First-principles data

Sr2HfS4 [Pbam], -1% uniaxial strain along [010] / DFT-PBEsol / volume 24.0 Å³ per atom
SrAuSi [Pmma, orthorhombic] / DFT-PBEsol / volume 23.9 Å³ per atom
PdAuNiSn2 [P3m1], +1% biaxial strain in the (10-10) plane, other dimensions held / DFT (r2SCAN) / lowest optical phonon at the zone centre (negative if imaginary) 50.80 cm⁻¹
ordered Al₁.₅Ga₀.₅O₃ [Pc, monoclinic], -2% strain applied along the [010] axis / LMBJ / calculated smallest direct gap 6.595 eV [experiment: Al1.5Ga0.5O3 (alloy, R-3c): band gap = 7.88 eV (film, XPS energy-loss onset)]
KGaSe2 [C2/c], +2.4% biaxial strain in the (001) plane, other dimensions held / DFT (r2SCAN) / energy relative to the unstrained cell 3.041 meV/atom / mean in-plane stress, positive in tension 0.624 GPa
CdZn₄SSe₄ [I4̄m2, tetragonal] / DFT (LDA) / hole mass (harmonic mean over directions) 0.220 m_e
BaMgSnSe₄ [P4/nbm, tetragonal], using the BaMgTiSe₄ cell parameters / DFT-PBEsol / lowest optical phonon at the zone centre (negative if imaginary) 31.50 cm⁻¹ / mean electronic relative permittivity 5.883 / long-wavelength refractive index (mean over directions) 2.425 / birefringence (extraordinary less ordinary index) 0.099
magnesium germanium nitride [I4̄2d, tetragonal] / SevenNet-0 (machine-learned potential) / volume 12.1 Å³ per atom
RbLiGa₂S₄ [I4̄, tetragonal] / PET-OMAD-S (machine-learned potential) (remark: without LO-TO splitting) / top optical phonon 355 cm⁻¹
HfGaSi [Imma, orthorhombic] / DFT (r2SCAN) / volume 16.0 Å³ per atom
MgZnHg₂O₄ [P1̄, triclinic] / DFT-PBEsol / volume 13.1 Å³ per atom
CsNaSe [P4₂/mmc, tetragonal] / PET-OMat-S (machine-learned potential) / lowest optical phonon at the zone centre (negative if imaginary) -67.74 cm⁻¹
wurtzite cadmium(II) telluride [P6₃mc, hexagonal] / DD-RSH-CAM / calculated smallest direct gap 1.777 eV [experiment: CdTe (P63mc): band gap = 1.47 eV (film, UV-Vis absorption)]
Ba₂LaRuO₆ [R3̄, rhombohedral], under biaxial strain of +0.75% in the (0001) plane / hybrid DFT (HSE06) (remark: not the ground state) / net moment 0.30 μB per atom
RuRh₃Al₄ [P4/mmm, tetragonal] / DFT (r2SCAN) / volume 13.2 Å³ per atom
TaW₇ [P4/mmm, tetragonal] / GFN1-xTB (tight binding) / shear modulus (Hill average) 156.1 GPa / Young's modulus (Hill average) 403.1 GPa / elastic constant C11 562.8 GPa / elastic constant C12 151.4 GPa / elastic constant C13 251.8 GPa / elastic constant C33 462.2 GPa
Cd₂Si₂PSbAs₂ [C2, monoclinic] / SG4 / shear modulus (Hill average) 29.57 GPa / Young's modulus (Hill average) 77.33 GPa / highest zone-centre vibration of the computed cell 456.5 cm⁻¹ / energy of mixing from Cd2Si2PAs3 and Cd2Si2PSb3 in the C2 structure 6.211 meV/atom / Poisson's ratio (Hill average) 0.308 / longitudinal speed of sound in a polycrystal 4.611 km/s
SrYAuSTe₂ [Cmcm, orthorhombic] / PBE0 / calculated band gap 2.05 eV
MgBeSbH [P3m1, trigonal] / WC / density of states within about 0.2 eV of the Fermi level 0.130 states/eV per atom
CsK₂AgO₂ [I4/mmm, tetragonal] / PET-OMat-S (machine-learned potential) (remark: without LO-TO splitting) / top optical phonon 490 cm⁻¹
Ta₃VGa₄ [Cm, monoclinic] / DFT (r2SCAN) (remark: doubtful: the cell and its end members may not have kept one structure) / energy of mixing from TaGa and VGa in the Cmcm structure 39.56 meV/atom
Pd₁₀ZnAg [C2/m, monoclinic] / DFT-PBEsol / elastic Debye temperature 295.1 K
NaFeS₃ [R3̄, rhombohedral] / vdW-DF-cx+U / calculated band gap 0.00 eV
ScPtPdIn [F4̄3m, cubic] / mBEEF / density of states within about 0.2 eV of the Fermi level 0.440 states/eV per atom / mean Fermi velocity 7.205 10⁵ m/s